Benchmark for Sr4OI6 (P63mc)

Volume. Calculations give 34.78 Å³/atom with r2SCAN+rVV10. In the lab it is 35.77 Å³/atom (150 K, diffraction).

Density. Calculations give 4.9 g/cm³ with r2SCAN+rVV10. In the lab it is 4.94 g/cm³ (hexagonal, X-ray density) and 4.79 g/cm³ (hexagonal, directly measured density).